Crystal; Symmetry; Functional; Remark; Bulk modulus [GPa]; measured
Ca3Mo2O7; I4/mmm; DFT-PBEsol; -; 174; -
hexagonal Al4SiC4; -; DFT-r2SCAN; -; 181; bulk modulus 182 GPa (powder, 295 K, energy-dispersive synchrotron X-ray diffraction to 6 GPa)
MnCoPd2Pt8; I4mm; MACE-MPA-0 (machine-learned potential); -; 220; -
InAlS2; C2/c; SevenNet-l3i5 (machine-learned potential); doubtful: it relaxed to a cell whose proportions differ from the given one's by over 8%; 12; -